When O7Si2SrZr (P2_1/c) is calculated with r2SCAN, of the electrons alone, at long wavelengths, the double refraction is 0.009 and the index of refraction (n) is 1.757.
When Re3Sc2Ti (R-3m) is calculated with r2SCAN, the D_calc is 11.05 g/cc, the energy relative to competing phases is 5 meV/atom, the energy of cohesion is 6.24 eV atom⁻¹ and the DOS(EF) is 1.00 per eV per atom.
When I2Sc2Si (R-3m) is calculated with r2SCAN+D4, the cell volume per atom is 28.3 Å³ per atom.
When BaNi2F6 (Pnma) (temperature: 300, grain: 50) is calculated with HSE06, the four-phonon scattering fraction for heat-carrying phonons at 300 K (BTE, HSE06) is 6.1 %, the HSE06 BTE mean free path Λ50 at 50% thermal conductivity accumulation at 300 K is 29.1 nm and the proportion of κ_lat remaining with grain-boundary scattering in 50 nm grains at 300 K (HSE06 hybrid functional) is 67.8 %.
We ran r2SCAN with the gap of HSE06, with independent particles on Ag2BeSiTe4 (I-42m) and found that its extinction coefficient κ of the film at a wavelength of 365 nm is 0.80 and its thin-film refractive index (n) at λ = 365 nm is 3.53.
We ran Boltzmann equation in PBEsol on chalcopyrite magnesium silicon arsenide (temperature: 300) and found that its isotropic average of κph at T = 300 K from the Peierls-Boltzmann equation at the PBEsol level is 11.41 W/mK, its lattice thermal conductivity along the least conductive direction at 300 K (BTE, PBEsol) is 10.82 W/mK, its κL,max/κL,min at 300 K from the PBEsol phonon BTE is 1.08, its PBEsol-BTE average phonon linewidth normalized by frequency at 300 K is 0.71 % and its ratio of off-diagonal to total phonon thermal conductivity at 300 K in a PBEsol BTE calculation is 1.13 %.
When Au3Gd2In5 (Cmc2_1) is calculated with r2SCAN, the G-modulus is 36 GPa and the Young's modulus of elasticity is 95 GPa.
When Co2MnSn (Fm-3m) is calculated with r2SCAN, with independent particles, the extinction coefficient κ of the film at a wavelength of 365 nm is 2.96 and the thin-film refractive index (n) at λ = 365 nm is 2.09.
When AgIn3Sb2Te2 (P-4m2) is calculated with HSEsol, the calculated smallest valence-to-conduction band separation at the same k-point is 0.45 eV, the D_calc is 5.91 g/cc and the energy relative to competing phases is 7 meV/atom.
When Hf2GeN (P63/mmc) is calculated with r2SCAN, the formation enthalpy is -1.19 eV atom⁻¹.
We ran r2SCAN+rVV10 on the (20-1) face of O7Si2Ti2 (C2/m) and found that its specific surface energy is 1.25 J m-2.
We ran Boltzmann equation in PBEsol on CoGa2O4 (cobalt gallate) (Fd-3m) (temperature: 300) and found that its PBEsol-BTE average phonon linewidth normalized by frequency at 300 K is 1.64 % and its ratio of off-diagonal to total phonon thermal conductivity at 300 K in a PBEsol BTE calculation is 2.94 %.
When Sn3Zr5 (P6_3/mcm) is calculated with PBEsol, the net spin moment is 0.00 μB/atom.
We ran the free ion's multiplets on KS2Tm (R-3m) and found that its effective magnetic moment of the free f ion at 300 K is 7.6 μ_B.
We ran r2SCAN on antiperovskite Mn3NRh and found that its volume-normalized absorption cross-section of a small spherical particle in water, averaged over λ = 400–700 nm is 13.7 μm² per μm³.
We ran Boltzmann equation in r2SCAN, with Mn's mass set to 40.1 on Ca4MnO5 (R-3m) (temperature: 300, grain: 50, mass of: Mn, mass: 40.1) (remark: without scattering by spins) and found that its b-direction κph at 300 K from the Peierls–Boltzmann equation at the r²SCAN level, with one element assigned a different atomic mass is 7.12 W/mK, its phonon thermal conductivity in the c direction at 300 K from the BTE with r2SCAN force constants and one element assigned a different mass is 5.10 W/mK and its direction-averaged κL (50 nm grains, 300 K, r²SCAN phonon BTE, one element's mass changed) is 4.95 W/mK.
We ran r2SCAN+rVV10 on LiCaNi2P2 (P-3m1) and found that its cell volume per atom is 14.1 Å³ per atom.
We ran r2SCAN+U on LiO6V3 (R3) (remark: without LO-TO splitting) and found that its ω_max(Γ) is 702 1/cm.
We ran r2SCAN on BaTb2Te4 (Pnma) and found that its incompressibility is 42 GPa.
When InLiMg (P6_3/mmc) is calculated with r2SCAN, the formation enthalpy is -0.25 eV atom⁻¹.
We ran Boltzmann equation in PBEsol on InAl7Sb8 (F-43m) (temperature: 300) and found that its isotropic average of κph at T = 300 K from the Peierls-Boltzmann equation at the PBEsol level is 20.49 W/mK, its lattice thermal conductivity along the least conductive direction at 300 K (BTE, PBEsol) is 20.49 W/mK, its κL,max/κL,min at 300 K from the PBEsol phonon BTE is 1.00 and its PBEsol-BTE average phonon linewidth normalized by frequency at 300 K is 0.38 %.
When In2P4Sr3 (Pnnm) is calculated with TASK, the calculated min. direct gap minus Eg (TASK mGGA) is 0.00 eV.
We ran r2SCAN, with independent particles on Ge4Pd4Pr3 (Immm) and found that its extinction coefficient κ of the film at a wavelength of 248 nm is 2.04 and its thin-film refractive index (n) at λ = 248 nm is 2.01.
When LiAuS (Fddd) is calculated with r2SCAN+rVV10, the incompressibility is 46 GPa.
We ran r2SCAN on Al3CuLa (I4mm) and found that its D_calc is 4.80 g/cc, its energy relative to competing phases is -31 meV/atom, its energy of cohesion is 4.23 eV atom⁻¹ and its DOS(EF) is 0.27 per eV per atom.
We ran perturbation theory (r2SCAN) on orthorhombic As2BaZn2 and found that its AMSET input high-frequency relative permittivity is 12.5.
We ran PBEsol on Zr3Zn3O (Fd-3m) and found that its cell volume per atom is 15.4 Å³ per atom.
When Hf4Ni3Rh (Pmm2) is calculated with r2SCAN, the net spin moment is 0.00 μB/atom.
When β-NaFeO2-type magnesium silicon nitride is calculated with HSE06, the aa component of the lattice thermal conductivity tensor at 300 K (phonon Boltzmann equation, DFT-HSE06) is 53.64 W/mK, the κL along b at 300 K (BTE, HSE06) is 61.08 W/mK, the κL,c (300 K, BTE, HSE06) is 60.85 W/mK, the HSE06 BTE mean free path Λ50 at 50% thermal conductivity accumulation at 300 K is 215.5 nm, the Tr(κL)/3 of the isotope-pure crystal at 300 K from the phonon Boltzmann equation with HSE06 is 61.22 W/mK and the four-phonon scattering fraction for heat-carrying phonons at 300 K (BTE, HSE06) is 2.1 %. In experiments on it, the thermal conductivity is 23 W/(m K) (ceramic, 300 K) and the thermal conductivity is 23 W/(m K) (polycrystal, 300 K).
We ran isotropic Eliashberg theory in r2SCAN on AsSc4Se3 (I4/mmm) and found that its superconducting critical temperature Tc (isotropic Migdal–Eliashberg, r2SCAN, with any spin–orbit coupling correction) is 0.2 K.
We ran time-dependent r2SCAN on Cl6TcTl2 (Fm-3m) and found that its main peak position of the TDDFT energy-loss function is 21.6 eV.
We ran HSE06 on Ga2Ge2O7 (P2_1/c) and found that its HSE06 conduction-band complexity factor is 1, its me* (HSE06, lightest direction) is 0.31 m_0, its largest principal electron effective mass (HSE06) is 0.34 m_0, its HSE06 minimum direct CB1–CB2 splitting near the CBM is 2.21 eV, its assured electron complexity factor (HSE06) is 1 and its assured electron density-of-states effective mass (HSE06) is 0.32 m_0.